When LiPrPb6 (No. 225) (compare: mixture) is calculated with BEEF-vdW, the formation energy calculated with the BEEF-vdW functional is -0.204 eV/atom, the standard deviation σ_BEEF of the formation energy E_f is 0.071 eV/atom, the spread of ΔE = E − E(competing-phase mixture) is 12 meV atom⁻¹ and the ensemble fraction with E < E(competing-phase mixture) is 1 %.

We ran r²SCAN on K3TaSe4 (No. 217) (non-spin-polarized) and found that its calculated direct gap Eg^dir is 2.34 eV.

When YInSnCl6 (No. 33) is calculated with r²SCAN, the formation energy per atom is -1.71 eV/atom.

When K2SrIn7 (Cmcm) is calculated with r²SCAN, the density is 5.33 g/cm³, the energy relative to competing phases is -8 meV atom⁻¹, the E_coh is 2.41 eV/atom and the total density of states (TDOS) at EF is 0.24 per eV per atom.

We ran r2SCAN+rVV10 on Li2CdZnP2 (P3m1) and found that its formation energy per atom is -0.53 eV/atom.

We ran GGA-PBE on Rb2KCl3 (No. 164) and found that its average volume per atom is 35.8 Å^3/atom.

When CaMgAl4 (P63mc) is calculated with r²SCAN, the formation energy per atom is -0.17 eV/atom.

In experiments on MnFeCoNi (fcc, Fm-3m), the saturation moment per atom is 0.19 μB (as-cast, not at 0 K). When MnFeCoNi (No. 216) is calculated with GGA-PBE, the maximum local moment m_max is 3.23 Bohr magnetons, the μ0M is 2.14 T, the Fermi-level spin polarization magnitude is 72 % and the E(lowest non-FM order) − E(FM) is 88 meV per magnetic atom.

We ran r²SCAN on Ta2CuBe3 (No. 166) and found that its bulk modulus K is 180 GPa.

In the lab, Cs2MnCl4 (phase not stated) shows a formation enthalpy of -2.068 eV/atom (298 K, solution calorimetry). We ran r2SCAN+U on Cs2MnCl4 (I4/mmm) and found that its formation energy per atom is -2.05 eV/atom.

We ran r²SCAN on KBeSb (No. 187) and found that its density is 3.39 g/cm³, its energy relative to competing phases is 28 meV atom⁻¹ and its E_coh is 2.76 eV/atom.

As measured, La2S3 (Pnma) has a density of 4.9 g/cm³ (α, pycnometry). We ran r2SCAN+D4 on α-La2S3 and found that its density is 4.97 g/cm³.

When Na2CrF4 (No. 14) is calculated with r2SCAN+U, the calculated direct gap Eg^dir is 2.58 eV.

When MgIn2SiP4 (I-42m) is calculated with HSE, the calculated direct gap Eg^dir is 2.44 eV.

We ran r2SCAN+rVV10 on NbMoSe2I2 (Imm2) and found that its average volume per atom is 25.5 Å^3/atom.

When LuTaO4 (phase not stated) is measured, the density is 9.75 g/cm³. When LuTaO4 (No. 109) is calculated with r2SCANh, the calculated direct gap Eg^dir is 5.00 eV, the density is 9.14 g/cm³ and the energy relative to competing phases is 82 meV atom⁻¹.

When Sc4Pt7Ga6 (No. 229) is calculated with GGA-PBEsol, the formation energy per atom is -1.04 eV/atom.

We ran r²SCAN on LaNi3Si3 (No. 223) and found that its density is 5.49 g/cm³, its energy relative to competing phases is 284 meV atom⁻¹, its E_coh is 4.97 eV/atom and its total density of states (TDOS) at EF is 0.54 per eV per atom.

In experiments on ZrNCl (R-3m), the band gap is 3.0 eV. When ZrNCl (P3m1) is calculated with HSE, the calculated bandgap energy is 4.10 eV.

When ordered CoI1.5Cl0.5 (No. 5) is calculated with HSE, the formation energy per atom is -0.79 eV/atom.

We ran r²SCAN on AcPaO4 (No. 227) and found that its formation energy per atom is -3.92 eV/atom.

Measurements on Li2PbGeS4 (I-42m) find a band gap of 2.41 eV (tetragonal) and a density of 4.244 g/cm³ (tetragonal, 173 K, calculated from X-ray cell). We ran r2SCANh on Li2PbGeS4 (I-42m) and found that its calculated direct gap Eg^dir is 3.22 eV, its calculated Eg^SOC is 2.29 eV, its density is 4.21 g/cm³ and its energy relative to competing phases is -14 meV atom⁻¹.

We ran r2SCANh on RbHg2F6 (P4/m) and found that its average volume per atom is 19.6 Å^3/atom.

We ran r2SCAN+rVV10 on Na2PdO2 (No. 71) and found that its calculated direct gap Eg^dir is 2.20 eV.